Simulation summary

Q: What does PBE+U give for Gd2Mn12As7 (P-6, no. 174)?
A: The largest spin moment on one atom is 6.970 μB.

Q: What does PBE give for CsCrP2Se7 (C2, no. 5) (at 1.5 GPa)?
A: The largest spin moment on one atom is 2.824 μB.

Task: estimate the LDA result for NiBr2 (R-3m, no. 166) (+1.6% biaxial strain in the (0001) plane).
Answer: largest spin moment on one atom 1.340 μB
Experiment gives unstrained NiBr2 (R-3m) an ordered moment of 2 μB (for Ni).

Q: What does PBE give for CoPd3Sn2Bi2 (Cmc21, no. 36)?
A: The largest spin moment on one atom is 0.950 μB.

Task: estimate the HSE06 result for a sheet of FeOCl (remark: not the ground state).
Answer: largest spin moment on one atom 3.905 μB

Q: What does PBE+U give for CdMnGeO5 (C2/c, no. 15)?
A: The largest spin moment on one atom is 3.160 μB.

Q: What does PBE+U give for InMn3Al2O9 (Cmc21, no. 36)?
A: The largest spin moment on one atom is 3.760 μB.

Q: What does r2SCAN give for Mn2Ni2Ta2O9 (P-3c1, no. 165)?
A: The largest spin moment on one atom is 4.470 μB.

Q: What does BLYP give for NiO (R-3m)?
A: The largest spin moment on one atom is 1.331 μB.
As measured, it has an ordered moment of 2 μB (rhombohedral, for Ni, neutron diffraction).

Q: What does r2SCAN0 give for SrTi2B2O7 (R32, no. 155)?
A: The largest spin moment on one atom is 0.956 μB.

Task: estimate the r2SCAN result for Mg3B2MnO8 (Pmc21).
Answer: largest spin moment on one atom 2.980 μB

Q: What does PBE give for CaCo4O8 (R-3m, no. 166) (-1% uniaxial strain along [0001])?
A: The largest spin moment on one atom is 0.417 μB.

Q: What does r2SCAN give for Ag4VAl3O8 (R-3m)?
A: The largest spin moment on one atom is 1.780 μB.

Task: estimate the PBEsol+U result for 2H-BaMnO3 (P63/mmc, no. 194) (remark: not the ground state).
Answer: largest spin moment on one atom 2.950 μB
In experiments on it, the ordered moment is 1.31 μB (for Mn, 1.7 K, neutron powder diffraction).

Task: estimate the PBE+U result for CsVMoO6 (Imma).
Answer: largest spin moment on one atom 0.000 μB

Q: What does r2SCANh give for Ca2Ti2MnO8 (C2/m, no. 12) (+2% biaxial strain in the (001) plane, other dimensions held)?
A: The largest spin moment on one atom is 2.594 μB.